Calculated properties

InGaZnO4 (R3m) by HSE06 → average volume per atom 12 Å^3/atom
SbTe (Fm-3m) by vdW-DF3-opt2 → average volume per atom 31 Å^3/atom
CdZn3Se3Te (Ima2) by HSE06 → average volume per atom 26 Å^3/atom
Ir2Ga5 (C2/c) by GGA-PBEsol → average volume per atom 16 Å^3/atom
elpasolite Cs2KAlF6 (Fm-3m) by GGA-PBEsol → average volume per atom 17 Å^3/atom
RuRhCo₂Al₄ (I4/mmm) by r²SCAN → average volume per atom 12 Å^3/atom
HfSiGe2O8 (C2/m) by GGA-PBEsol → average volume per atom 10 Å^3/atom
Ba₂IrNiZn₆ (R3̄m), +2% [11̄00] uniaxial strain by PET-OMat-S (machine-learned potential) → average volume per atom 22 Å^3/atom
GeSeS (P4/mbm) by SevenNet-l3i5 (machine-learned potential) → average volume per atom 22 Å^3/atom
VNb (Pmm2) by HISS (remark: doubtful: it relaxed to a cell whose proportions differ from the given one's by over 8%) → average volume per atom 16 Å^3/atom
LuSi₂ (I4₁/amd) by PET-MAD-S 1.6 (machine-learned potential) → average volume per atom 18 Å^3/atom; vs expt.: LuSi2 (P6/mmm): volume = 16.44 Å³/atom (diffraction)
HfPd₉Si₂ (P4/mmm) by GGA-PBEsol → average volume per atom 14 Å^3/atom
Zr₃TiC₂Sn₂ (P3m1), +2.4% [112̄0] uniaxial strain by PET-OMAD-S (machine-learned potential) → average volume per atom 17 Å^3/atom
GeC (P3m1), at 20 GPa by PET-OMat-S (machine-learned potential) → average volume per atom 11 Å^3/atom
hexagonal Mn₅Ge₃ (P6₃/mcm) by CHGNet 0.3.0 (machine-learned potential) → average volume per atom 14 Å^3/atom
Ba₂MoO₅ (I4mm) by GGA-PBEsol → average volume per atom 18 Å^3/atom
Ta₈Sb (I4/mmm) by MS-B86bl → average volume per atom 18 Å^3/atom
ZnGaF₅ (Immm), +1.5% [100] uniaxial strain by GGA-PBEsol → average volume per atom 13 Å^3/atom
Sr₂MnWO₆ (P2₁/c), under biaxial strain of +2.4% in the (100) plane by r²SCAN+rVV10 (remark: not the ground state) → average volume per atom 13 Å^3/atom; vs expt.: unstrained Sr2MnWO6 (P21/c): volume = 12.92 Å³/atom (diffraction)
MnPtRh₂ (P4/mmm), P = 2.5 GPa by r²SCAN → average volume per atom 14 Å^3/atom
PdPb₃ (Pmmn) by PET-OMat-S (machine-learned potential) → average volume per atom 28 Å^3/atom
Au2InBi2 (P63/mmc), at 4 GPa by r²SCAN → average volume per atom 25 Å^3/atom
Sc₂Al₂B₃N₇ (Imm2) by GGA-PBEsol → average volume per atom 9 Å^3/atom
WSnS₂Se₂ (P6̄m2) by LDA → average volume per atom 20 Å^3/atom
NbMoWReSe₈ (Pmm2) by HSE06+D3(BJ) → average volume per atom 19 Å^3/atom
CaNi₃Si₂ (P6/mmm) by GGA-PBEsol → average volume per atom 14 Å^3/atom
PtSbS (P2₁3) by HSE06 → average volume per atom 20 Å^3/atom
CaInPb (P6₃/mmc), P = 2 GPa by GGA-PBEsol → average volume per atom 27 Å^3/atom
InAl₃As₂P₂ (P3m1), -1.5% [112̄0] uniaxial strain by HSE06 → average volume per atom 23 Å^3/atom
BaV₄O₆ (P4/mmm) by SCAN+rVV10 → average volume per atom 11 Å^3/atom
Sc₂RuPt (Fm3̄m) by vdW-DF-C09 → average volume per atom 16 Å^3/atom
BaPb₂O₃ (C2/c), P = 2 GPa by PET-OMAD-S (machine-learned potential) → average volume per atom 20 Å^3/atom